Calculated properties

Crystal, Space group, System, measured, Functional, Remark, Result
Ir₂Ni₂SiGe₃, No. 6, at a pressure of 12 GPa, -, DFT-PBE, "doubtful: the k-mesh, or the interpolation on it, may be too coarse", electronic DOS in a window of about ±0.2 eV centered on the Fermi energy 0.375 states/eV per atom
γ-nickel, -, -, "ordered moment = 0.62 μB (for Ni, neutron scattering)", PW91, -, electronic DOS in a window of about ±0.2 eV centered on the Fermi energy 1.598 states/eV per atom; mean magnitude of the group velocity on the Fermi surface 2.934 10⁵ m/s; spin polarization ratio near the Fermi energy -79.01 %; largest local spin magnetic moment μ_spin 0.653 Bohr magnetons
Hf2Zr2C3As, R-3m, -, -, DFT-PBE, -, electronic DOS in a window of about ±0.2 eV centered on the Fermi energy 0.199 states/eV per atom
Be5Sc, P6/mmm, -1.5% biaxial strain in the (0001) plane, -, DFT (LDA), -, electronic DOS in a window of about ±0.2 eV centered on the Fermi energy 0.282 states/eV per atom; strain energy 3.830 meV per atom; average in-plane stress (σxx + σyy)/2 (tensile > 0) -4.276 GPa
TaSi₂C₂Sn, No. 156, -, -, rev-vdW-DF2, -, electronic DOS in a window of about ±0.2 eV centered on the Fermi energy 0.559 states/eV per atom
cubic Laves phase HfZn₂, -, -, -, DFT-r2SCAN, -, electronic DOS in a window of about ±0.2 eV centered on the Fermi energy 1.050 states/eV per atom
α-moly disilicide, -, -, -, SCAN, -, electronic DOS in a window of about ±0.2 eV centered on the Fermi energy 0.069 states/eV per atom
Hf₅Co₄Ni, No. 123, "(001) biaxial strain, ε∥ = +3%, ε⊥ = 0", -, DFT-PBE, -, electronic DOS in a window of about ±0.2 eV centered on the Fermi energy 0.765 states/eV per atom; spin polarization ratio near the Fermi energy 3.28 %; largest local spin magnetic moment μ_spin 1.154 Bohr magnetons